DFT results

crystal & space group & case & method & remark & calculated smallest valence-to-conduction band separation at the same k-point [eV] & expt. \\
\hline
CsCl-type CsAu & Pm-3m & on the r2SCAN structure & DD-r2SCANH with spin-orbit coupling & - & 2.10 & - \\
tetragonal Cs₂PdSe₈ & I4₁/acd, tetragonal & - & PBEsol & - & 1.14 & - \\
wurtz-stannite AgCd₂GaS₄ & - & on the r2SCAN structure & G0W0 from HSE06 & - & 2.68 & optical gap 2.15 eV (orthorhombic, 300 K) \\
monoclinic WO3 & P21/c & on the r2SCAN structure & B3LYP & - & 3.29 & smallest direct gap 3.5 eV (direct optical gap, photoelectrochemical) \\
triclinic CsCuS₆ & P1̄, triclinic & - & rev-vdW-DF2 & - & 0.95 & band gap 2.2 eV \\
beta-GeS2 & P21/c & - & revTPSS & it relaxed far from the starting structure & 2.65 & - \\
demicheleite-(Cl) (BiSCl) & Pnma & on the r2SCAN+rVV10 structure & G0W0 from r2SCAN, plus r2SCAN's shift by spin-orbit coupling & - & 2.26 & band gap 1.9 eV (powder) \\
tetragonal Ba₄Ga₄SnSe₁₂ & P4̄2₁c, tetragonal & on the r2SCAN+rVV10 structure & G0W0 from r2SCAN, plus r2SCAN's shift by spin-orbit coupling & - & 2.79 & band gap 2.16 eV (tetragonal) \\
α-Cd3P2 & P42/nmc & on the r2SCAN structure & G0W0 from r2SCAN & - & 0.44 & band gap 0.55 eV (tetragonal) \\
2H-SnS2 & P-3m1 & - & PBE0 & - & 3.50 & smallest direct gap 2.88 eV (optical measurement) \\
tetragonal lanthanum copper oxytelluride & P4/nmm, tetragonal & - & optB88-vdW & - & 1.26 & band gap 2.3 eV (ZrCuSiAs type) \\
yttrium gallium garnet (Y₃Ga₅O₁₂) & - & on the r2SCAN structure & r2SCANh & - & 5.15 & band gap 6.6 eV (garnet, 298 K) \\
2-manganese tetraphosphide & - & - & PBE0 & - & 2.44 & MnP4 (monoclinic 8-layer (8L), C2/c): band gap 0.28 eV (single crystal, thermal gap, twice the resistivity activation energy, resistivity vs temperature) \\
double perovskite Sr₂InNbO₆ & P2₁/c, monoclinic & - & revPBE & - & 3.54 & - \\
monoclinic neodymium dititanate & P2₁, monoclinic & - & B3LYP & 4f levels left out & 4.97 & - \\
trigonal STGS & P321, trigonal & - & BLYP & - & 3.85 & - \\